Simulation summary

DFT-PBEsol run on SnCs₂Br₃Cl₃ (space group #42) finished: effective mass of electrons = 0.43 m_0
DFT (r2SCAN) run on FePtPd2Ni4 (space group P4mm) finished: a-axis lattice constant = 3.721 Å, c-axis lattice parameter = 7.243 Å
DFT (LDA) run on Pt₄Se₅STe₂, ultrathin sheet (remark: doubtful: it includes the strain energy of another functional's geometry) finished: mixing enthalpy ΔH_mix with respect to Pt₂Se₃Te and Pt₂S₃Te in the same 2D structure = -1.837 meV per atom
optB88-vdW run on γ′-AlNi₃ (space group #221) finished: density of electronic states g(E) within roughly 0.2 eV on either side of the Fermi level = 0.909 states/eV per atom, average Fermi velocity = 2.378 10⁵ m/s, spin polarization near the Fermi level = -37.37 %, largest atomic spin magnetic moment = 0.226 μB; vs experimental value: ordered moment 0.075 μB (cubic Cu3Au type (L1_2), for Ni, magnetisation)